Simulation summary

formula; symmetry; case; functional; remark; result; expt.
Ru2O2IBr3; P1; on the lattice of Nb2O2IBr3; TM; -; computed energy band gap 0.00 eV; -
CuTaSn; P63/mmc; -; HSE06; doubtful: it includes the strain energy of another functional's geometry; formation energy 0.12 eV per atom; -
PdAuCuZn; Pmmm; -; SevenNet-l3i5 (machine-learned potential); -; wavenumber of the lowest-lying optical phonon at the Brillouin zone centre (negative if imaginary) 79.96 cm^-1; -
BaTe; Pm-3m; -1.5% biaxial strain in the (001) plane; PET-OMAD-S (machine-learned potential); -; volume 35.5 Å³ per atom; unstrained BaTe (Fm-3m): volume 42.62 Å³/atom (diffraction)